First-principles data

1. monoclinic FrAgF5 (space group C2/m): HSE06 volume 19.5 Å³ per atom
2. Mo5WH6 (space group P-62m): MACE-MPA-0 (machine-learned potential) volume 8.7 Å³ per atom
3. Zn2TiSnO6 (space group R3): SevenNet-0+D3(BJ) (machine-learned potential) volume 11.1 Å³ per atom
4. hexagonal Cr2N (space group P63/mmc): PET-MAD-S 1.6 (machine-learned potential) volume 9.1 Å³ per atom [experiment: Cr2N (P-31m): volume 9.97 Å³/atom (diffraction)]
5. monoclinic ordered LiTlS0.5Te1.5 (space group C2): MACE-MPA-0 (machine-learned potential) volume 31.6 Å³ per atom
6. trigonal Mg2Cd4Se5Te (space group P3m1): r2SCAN volume 29.1 Å³ per atom
7. hexagonal Ta4TiVN6 (space group P-6): LDA volume 10.5 Å³ per atom
8. orthorhombic FrAuS (space group Cmcm): PBEsol volume 37.9 Å³ per atom